Computed values

HfAgGe [I4/mmm], neutral Hf interstitial, 30-atom cell, from the pure elements
functional: GGA-PBEsol
formation energy E$_f$: 3.66 eV

orthorhombic Mo$_2$C, (001) slab, film thickness 10.4 Å
functional: MACE-MPA-0 (machine-learned potential)
surface energy σ: 3.24 J m⁻²

monoclinic ZrO$_2$, (001) slab, film thickness 5.2 Å
functional: GGA-PBEsol
surface energy σ: 1.33 J m⁻²
expt.: ZrO2 (monoclinic, P21/c): mean surface energy 2.9 J/m² (surface enthalpy, hydrated surface, averaged over facets, calorimetry on nanoparticles)

rutile VO$_2$ [P4$_2$/mnm], (100) slab, film thickness 6.9 Å
functional: GGA-PBE
remark: doubtful
average DOS within approximately ±0.2 eV of the Fermi level: 0.851 states/eV per atom

L12 HfIr$_3$
functional: GGA-PBEsol
mean atomic volume: 15.1 Å³/atom
expt.: volume 15.23 Å³/atom (diffraction)

ZrAsBr, O substitutional on Br (OBr) in a sheet, 1-in-12 replacement
functional: DFT-LDA
ΔE$_{sub}$: -1.51 eV

orthorhombic Ag$_2$In$_2$Te$_3$Se [Fmm2]
functional: MACE-MPA-0 (machine-learned potential)
speed of sound (shear waves, polycrystal): 1.420 km/s
Θ$_D$ (elastic): 147.7 K

orthorhombic titanium iridium oxide TiIrO$_4$ [Cmmm]
functional: r²SCAN
formation energy per atom: -2.07 eV per atom

trigonal Sn$_2$GeSe$_6$ [P-31m], 2D form, layer number N = 1
functional: LDA (VWN)
computed lowest direct band-gap energy E$_{dir}$: 0.762 eV

VCr₂SeSTe₄, neutral antisite tellurium on the chromium sublattice (6-fold site) in a sheet, 27-atom cell
functional: GGA-PBE
remark: not the ground state; doubtful
average DOS within approximately ±0.4 eV of the Fermi level: 0.499 states/eV per atom
spin polarization near E$_F$: -2.22 %
net spin magnetic moment per cell: 6.12 Bohr magnetons
largest atomic spin magnetic moment: 2.506 Bohr magnetons

trigonal magnesium zinc oxide Mg$_2$ZnO$_3$ [P-3m1]
functional: r²SCAN
mean atomic volume: 9.4 Å³/atom

trigonal Cd$_2$Hg$_4$S$_3$Te$_3$ [P3m1], Ga substitutional on Hg (GaHg) (site 4 of 4), x_Ga = 25%
functional: GGA-PBEsol
a-axis lattice constant: 4.388 Å
unit-cell parameter c: 20.94 Å
mean distance between the dopant and its 4 nearest neighbours: 2.523 Å
volume change per atom: -1.739 %

monoclinic hafnium titanium oxide HfTi$_3$O$_8$ [Cm]
functional: GGA-PBEsol
a-axis lattice constant: 10.52 Å
unit-cell parameter b: 3.834 Å
unit-cell parameter c: 7.632 Å
interaxial angle β in the conventional cell: 111.1 deg

monoclinic palladium bismuth selenide Pd$_3$Bi$_2$Se$_2$ [C2/m]
functional: r²SCAN
average DOS within approximately ±0.4 eV of the Fermi level: 0.314 states/eV per atom

tetragonal Th$_4$O$_4$Se$_3$S [I4mm]
functional: HSE03
remark: doubtful: it includes the strain energy of another functional's geometry
mixing enthalpy with respect to P4/nmm ThOSe and P4/nmm ThOS: 7.684 meV per atom

β-tin Si [I41/amd], (001) surface, 9.8 Å film
functional: RPBE
WF: 4.44 eV
expt.: Si (Fd-3m): work function 4.8 eV (single crystal, (001) face, clean 2x1 reconstructed surface, doping below 1e18 cm-3, photoemission yield spectroscopy)